## LiH [R3m]
DFT (LDA) results
atomic volume: 7.7 Å^3/atom
measured: LiH (Fm-3m): volume 8.45 Å³/atom (diffraction)

## tetragonal AuCu2Li [#123]
DFT (LDA) results
DOS within ~0.2 eV of E_F: 0.274 states/eV per atom
⟨v_F⟩: 8.250 10⁵ m/s

## tetragonal ClKLi2Se [#107]
LAK results
average electron effective mass: 0.47 m₀

## monoclinic ordered Mg0.75Cd0.25S0.25Se0.25Te0.5 [#8]
DFT-r2SCAN results
a-axis lattice constant: 8.751 Å
cell length b: 8.736 Å
unit-cell edge length c: 7.532 Å
ρ: 3.908 g/cm3
mean NN distance: 2.585 Å
angle between the a and c axes of the conventional cell: 125.5 deg

## rhombohedral ordered Sn0.25Ge0.75S0.5Se0.5 [#160], -1.5% biaxial strain parallel to (0001)
DFT-PBEsol results
remark: without LO-TO splitting
highest-frequency Γ mode without LO–TO splitting: 255 1/cm

## cubic Ba2NbO6Ti [#225], at 4 GPa
DFT-r2SCAN results
e-ph coupling constant: 0.184
electronic MFP λ_e (T = 300 K): 13.47 nm

## monoclinic ordered Cd0.5Hg0.25Zn0.25S [#8]
DFT-HSE06 results
wavenumber of the lowest-lying optical phonon at the Brillouin zone centre (negative if imaginary): 33.93 1/cm

## orthorhombic ordered Ba0.5Sr0.5PdSiGe2 [#38]
vdW-DF3-opt1 results
DOS within ~0.4 eV of E_F: 0.355 states/eV per atom
formation energy referenced to the I4mm phases of BaPdSiGe2 and SrPdSiGe2: 2.269 meV atom⁻¹

## rhombohedral ordered Cd0.25Hg0.75S0.75Se0.25 [#160]
DFT-PBEsol results
elastic constant C44: 13.47 GPa
Poisson's ratio (Voigt–Reuss–Hill average): 0.377
isotropic aggregate V_P: 3.328 km/s
polycrystalline shear wave velocity: 1.478 km/s
elastic Debye temperature θ_D: 167.6 K

## orthorhombic ordered ZnS0.75Se0.25 [#38]
PET-OMAD-S+D3(BJ) (machine-learned potential) results
isotropic average of the lattice thermal conductivity tensor at 300 K: 18.98 W/m-K
isotropic average of the lattice thermal conductivity tensor at 300 K in the absence of isotopic disorder: 20.12 W/m-K

## tetragonal ordered Sr0.5Ca0.5Te [#123]
DFT-r2SCAN results
calculated E_g: 2.06 eV

## tetragonal Ca5OSe4 [#119]
DFT-PBEsol results
remark: without LO-TO splitting
highest-frequency Γ mode without LO–TO splitting: 315 1/cm

## hexagonal Ga2Pt3Sr [#191]
DFT-HSE06 results
atomic volume: 18.4 Å^3/atom

## TaV2SiC4 [P3m1], -2% biaxial strain in the (10-10) plane
DFT-HSE06 results
DOS within ~0.2 eV of E_F: 0.402 states/eV per atom
energy relative to the unstrained structure: 11.53 meV atom⁻¹
mean in-plane stress σ_∥ (positive = tensile): -8.109 GPa

## GaSnSb [P-3m1], -3% uniaxial strain along [1-100]
DFT-PBEsol results
atomic volume: 30.5 Å^3/atom

## tetragonal GeTi2 [#140]
DFT-HSE06 results
DOS within ~0.2 eV of E_F: 0.373 states/eV per atom